According to GW (G0W0@PBE), ordered MoS1.5Se0.25Te0.25 [Pm, no. 6] has a theoretical E_gap of 0.9 eV.
At the PET-OMat-S (machine-learned potential) level, Cu2Al3 [P-3m1, no. 164] shows an average volume per atom of 15 A^3/atom.
According to DFT-PBEsol, ordered Ge1.5Si1.5N4 [C2, no. 5] (-3% biaxial strain in (100), no Poisson relaxation) (remark: doubtful) has a harmonic average of the effective mass of holes over crystal directions of 1.253 m0 and a ΔE vs. the undeformed cell of 31.03 meV/atom.
As measured, ZnSnO3 (R-3) has a band gap of 3.7 eV (powder, optical absorption). According to DFT-r2SCAN, ZnSnO3 [R32, no. 155] has a theoretical E_gap of 1.9 eV.
According to SCAN, a 2D sheet of SnSSe (biaxially strained in plane by +2%) has a ΔE vs. the undeformed cell of 8.247 meV/atom and an average in-plane stress σ_2D (+ tensile, − compressive) of 1.662 N/m.
At the DFT-PBEsol level, CrO [P4_2/mmc, no. 131] (+1.6% equibiaxial strain in (001)) shows a conduction-band effective mass of 0.66 m0.
According to MACE-MPA-0 (machine-learned potential), HfGeSi2O8 [I-4m2, no. 119] (-1% equibiaxial strain in (001)) has a ΔE vs. the undeformed cell of 2.490 meV/atom and a mean biaxial stress (tension positive) of -3.988 GPa.
According to DFT-r2SCAN, LuInGa2O6 [Cm] (remark: doubtful: it includes the strain energy of another functional's geometry) has an enthalpy of formation of -2.3 eV atom⁻¹.
According to DFT-PBE, ordered NbAs0.5P0.5 [Cm, no. 8] (uniaxial strain ∥ [100]: +0.8%) has a lattice parameter a of 12.17 Å, a lattice constant b of 3.404 Å, a length of lattice vector c of 10.20 Å, a crystal density of 7.171 g/cm³, a mean nearest-neighbour distance of 2.564 Å and a min. Nb–1NN distance of 2.537 Å.
At the DFT-PBEsol level, CoMnP [P-62m, no. 189] (ε = +1.5% along [1-100], all other strain components zero) shows a DOS within ~0.2 eV of E_F of 0.574 states/eV per atom, a spin polarisation of the electronic states near the Fermi level of -27.96 %, a largest local magnetic moment (spin contribution) of 2.696 μB, a ΔE vs. the undeformed cell of 2.628 meV/atom and a tension-positive uniaxial stress of 5.355 GPa.
At the PBE+D3(BJ) level, Sb2SSeI2 [P2_1/m, no. 11] (uniaxial strain ∥ [001]: -2.4%) shows a longest center-to-vertex distance in the S coordination polyhedron of 2.688 Å and an average strain perpendicular to the loading direction of 0.618 %.
According to DFT-HSE06, GaFe3O6 [R3, no. 146] has a largest local magnetic moment (spin contribution) of 4.161 μB.
According to PBE+D3(BJ), ordered Sb2S1.5Se1.5 [P2/m, no. 10] has an average volume per atom of 25 A^3/atom.
At the DFT-PBEsol level, ordered Sn3P0.5As1.5 [R-3m, no. 166] (in the Cd6PAs3 lattice) shows a mean nearest-neighbour distance of 2.668 Å and an average of the 4 shortest interatomic distances from the Sn site of 2.726 Å.
At the DFT-PBEsol level, NbAg [P4/mmm] (-3% biaxial strain in the (001) plane) shows a lattice parameter a of 2.660 Å, a length of lattice vector c of 4.614 Å, a crystal density of 10.21 g/cm³, a mean nearest-neighbour distance of 2.660 Å, a min. Ag–1NN distance of 2.660 Å and a longest center-to-vertex distance in the Ag coordination polyhedron of 2.977 Å.
According to DFT-PBE, AgAl [P3m1, no. 156] has a DOS within ~0.2 eV of E_F of 0.286 states/eV per atom.